First-principles data

We ran r²SCAN+D3(BJ) on Zr4S2Se5Te (space group P3m1) and found that its volume is 25.4 Å³ per atom.
When VCu (space group P4/mmm) is calculated with HISS, the volume is 12.4 Å³ per atom.
We ran AM05 on Mg3HfRh8 (space group P3m1) and found that its volume is 15.5 Å³ per atom.
We ran r²SCAN on AlB2 (space group P6/mmm) (+2% uniaxial strain along [1-100]) and found that its volume is 8.6 Å³ per atom.
We ran PET-OMAD-S (machine-learned potential) on Mg4NiPtS8 (space group C2/m) (-1.6% uniaxial strain along [100]) and found that its volume is 19.1 Å³ per atom.
When Cd2ZnS2Te (space group P3m1) (-0.75% uniaxial strain along [1-100]) is calculated with GGA-PBEsol, the volume is 25.7 Å³ per atom.
We ran HSE on Sc2InGaN4 (space group Amm2) and found that its volume is 13.9 Å³ per atom.
When delta′-Ti2N is calculated with r²SCAN, the volume is 12.6 Å³ per atom. Experimentally, it has a volume of 12.58 Å³/atom (diffraction).
When MgCdSeTe (space group P3m1) is calculated with GGA-PBEsol, the volume is 30.5 Å³ per atom.
We ran MS-B86bl on Y2Cr2C3 (space group C2/m) (-1% biaxial strain in the (001) plane) and found that its volume is 13.3 Å³ per atom.
We ran r²SCAN on Mg2PSb3 (space group Cmc2_1) and found that its volume is 31.2 Å³ per atom.
When InGaSTe (space group Ima2) (at 6 GPa) is calculated with GGA-PBEsol, the volume is 22.0 Å³ per atom.
When Ti2AlN (space group P63/mmc) (-1.6% uniaxial strain along [0001]) is calculated with PET-OMat-S (machine-learned potential), the volume is 13.2 Å³ per atom.
We ran GGA-PBEsol on ZnCu2Al3 (space group P4/mmm) and found that its volume is 13.9 Å³ per atom.
We ran r²SCAN on Nb8Tl (space group I4/mmm) and found that its volume is 18.6 Å³ per atom.
We ran r²SCAN-L on RuCo2CuAl4 (space group R-3m) and found that its volume is 12.3 Å³ per atom.
When Pb3SnTe4 (space group C2/m) is calculated with GGA-PBEsol, the volume is 32.9 Å³ per atom.
We ran GAM on In3Al4AsBi6 (space group R3m) (-0.8% uniaxial strain along [0001]) and found that its volume is 36.8 Å³ per atom.
We ran PET-MAD-S 1.6 (machine-learned potential) on Al7PAs2Sb4 (space group R3m) (at 6 GPa) and found that its volume is 24.0 Å³ per atom.
We ran GGA-PBEsol on ZnPb3S3Se (space group R3m) and found that its volume is 23.6 Å³ per atom.
We ran GGA-PBEsol on Na2MnSnTe4 (space group P-4) and found that its volume is 34.5 Å³ per atom.
When Si3C2Sn (space group P3m1) (-0.75% biaxial strain in the (0001) plane) is calculated with HSE, the volume is 15.0 Å³ per atom.
When Ga6AlP6Sb (space group R3m) is calculated with GFN1-xTB (tight binding), the volume is 23.2 Å³ per atom.
We ran rev-vdW-DF2 on Sn3TeSe5 (space group R3) and found that its volume is 27.2 Å³ per atom.